Calculated properties

Within vdW-DF-cx, half-Heusler TiNiSb is found to have a lattice constant a of 5.886 angstrom. In the lab, it shows a = 5.872 Å (diffraction). C15 LaRh$_{2}$ (Fd$\bar{3}$m) was studied in revTPSS, where its average volume per atom equals 18.3 Å^3/atom. In the lab, LaRh2 (Fd-3m) shows a volume of 18.63 Å³/atom (diffraction). Within rVV10, tetragonal strontium molybdate(VI) is found to have a formation energy of -2.77 eV/atom. Experiment gives SrMoO4 (I41/a) a formation enthalpy of -370 kcal/mol (298 K). Within LC-ωPBE, Ba$_{2}$HgS$_{5}$ (Pnma) (r2SCAN+rVV10 optimized structure) is found to have a calculated bandgap energy of 7.73 eV. MnP-type iridium monosilicide (Pnma) was studied in r²SCAN+rVV10, where its average volume per atom equals 14.0 Å^3/atom. Experimentally, it has a volume of 13.99 Å³/atom (diffraction). perovskite rubidium trifluoromanganate (Pm$\bar{3}$m) was studied in PBE+D3, where its Mn spin moment equals 4.16 μ_B. Within r²SCANh, clinopyroxene LiCrGe$_{2}$O$_{6}$ (P2$_{1}$/c) is found to have an average volume per atom of 10.8 Å^3/atom. When LiCrGe2O6 (P21/c) is measured, the volume is 10.79 Å³/atom (295 K, diffraction). Within BEEF-vdW, dhcp La (P63/mmc) is found to have a La spin moment of 0.00 μ_B.